First-principles data

formula, space group, case, method, remark, result, lab value
TiPd2In, P63/mmc, -, PET-MAD-S 1.6 (machine-learned potential), -, frequency of the lowest Γ-point optical mode (negative values denote imaginary frequencies) 61.72 1/cm, -
La5AgPb3, P6_3/mcm, -, SevenNet-0 (machine-learned potential), -, C44 8.57 GPa; VRH Poisson's ratio 0.404; v_L (polycrystal) 2.639 km s⁻¹; S-wave velocity of the polycrystalline material 1.058 km s⁻¹; Debye temperature derived from elastic moduli 111.7 K, "Debye temperature 142 K (from the low-temperature heat capacity, on a single crystal)"
Y3ScPt4Ag4, Cm, -, BEEF-vdW, doubtful: it includes the strain energy of another functional's geometry, mixing energy relative to YPtAg and ScPtAg in the Cmcm structure 10.20 meV per atom, -
Rb2MgCl2Br2, I4/mmm, "(001) surface, 8.4 Å film", PBEsol+D3(BJ), -, electron affinity 1.66 eV, -
Pt2Au(110) surface, I4/mmm, 9.9 Å thick, EAM (force field), -, specific surface energy 1.06 J m⁻², -
Ti4MnRh3(110) surface, P4/mmm, 10.5 Å thick, r²SCAN, -, nearest-neighbor distance averaged over all atoms 2.533 Å; slab thickness between the outermost nuclei 8.904 Å; closest atom–atom distance 2.367 Å, -
Sr2Ag2ZrS5, C2/m, "neutral zirconium-on-strontium antisite defect (Zr_Sr), 30-site supercell", mBJ, -, calculated maximum bandgap in the neighbourhood of the Fermi energy 0.689 eV; calculated ε(lowest unoccupied) − ε(highest occupied) 0.679 eV, -
BaSrCuGe, R3m, "(11-20) surface, 4.3 Å film", LDA, -, calculated band gap 0.00 eV, -